Simulation summary

| Formula | Space group | System | Theory | V/N [Å³/atom] | measured |
|---|---|---|---|---|---|
| orthorhombic TaHfSi | #46 | - | DFT-PBEsol | 17 | - |
| tetragonal Al2O2Se | #139 | - | MACE-MPA-0 (machine-learned potential) | 12 | - |
| cubic HfSiO4 | #216 | - | BLYP | 24 | HfSiO4 (I41/amd): volume 10.73 Å³/atom (diffraction) |
| K2TaSbO6 | P4/mmm | - | DFT (r2SCAN) | 13 | - |
| rhombohedral SnLi8O6 | #148 | - | PET-OMAD-S (machine-learned potential) | 9 | volume 8.77 Å³/atom (diffraction) |
| rhombohedral Ge2C3 | #160 | - | GFN1-xTB (tight binding) | 11 | - |
| monoclinic WTiO5 | #5 | - | PET-OMat-S+D3(BJ) (machine-learned potential) | 11 | - |
| B2 MgLa | Pm-3m | - | DFT (r2SCAN) | 32 | volume 31.17 Å³/atom (diffraction) |
| rhombohedral BiNaSeTe | #160 | - | DFT-PBE | 31 | - |
| rhombohedral NbZrCN | #160 | - | DFT-PBE | 12 | - |
| cubic Tl3Lu | #221 | - | WC | 25 | volume 24.94 Å³/atom (diffraction) |
| monoclinic PtCoFe | #12 | +2% biaxial strain parallel to (100) | DFT-PBEsol | 13 | - |
| tetragonal Nb2S5 | #139 | 2 GPa | PET-OMAD-S (machine-learned potential) | 32 | - |
| Hf3VO8 | C2/m | +2% uniaxial strain along [010] | DFT-PBEsol | 12 | - |
| rhombohedral Co4GeSi3 | #146 | 16 GPa | GFN1-xTB (tight binding) | 11 | - |
| hexagonal SnMoW2S8 | #187 | - | PBE+D3(BJ) | 18 | - |
| hexagonal Tl | #194 | - | DFT (r2SCAN) | 30 | volume 28.04 Å³/atom (5 K, diffraction) |
| monoclinic MoVTaSi6 | #3 | - | CHGNet 0.3.0 (machine-learned potential) | 14 | - |
| monoclinic Hf3CN2 | #11 | +1% biaxial strain parallel to (001) | DFT (r2SCAN) | 12 | - |
| MoV3O8 | C2/m | -0.75% biaxial strain in the (001) plane | DFT (r2SCAN) | 10 | - |
| trigonal GeHg2SnO5 | #156 | - | r²SCAN+D3(BJ) | 15 | - |
| InScN2 | P3m1 | at 12 GPa | DFT-PBEsol | 13 | - |
| trigonal AlGaAsSb | #156 | under uniaxial strain of +0.8% in the [0001] direction | DFT-PBE | 27 | - |
| orthorhombic HgSnSeTe | #25 | under uniaxial strain of +3% in the [010] direction | DFT-PBEsol | 27 | - |
| stibnite-type Bi2S3 | - | -2.4% biaxial strain parallel to (001) | PET-OMat-S+D3(BJ) (machine-learned potential) | 24 | unstrained Bi2S3 (Pnma): volume 25.11 Å³/atom (diffraction) |
| tetragonal Ti2SrPbO6 | #123 | 10 GPa | DFT-PBE | 12 | - |
| Cd3In | R-3m | - | DFT-PBEsol | 22 | - |
| tetragonal Ga2YLaS6 | #123 | - | SevenNet-l3i5 (machine-learned potential) | 21 | - |
| monoclinic Hg2SSe | #8 | - | PET-OMAD-S (machine-learned potential) | 27 | - |
| trigonal Hg2CdZnS2Te2 | #156 | - | Stillinger-Weber (force field) | 28 | - |
| WMoGe2Si2 | Cm | +2.4% biaxial strain in the (010) plane | DFT (r2SCAN) | 15 | - |
| tetragonal Li2ClF | #123 | under uniaxial strain of +1.5% in the [100] direction | PBE+D3(BJ) | 13 | - |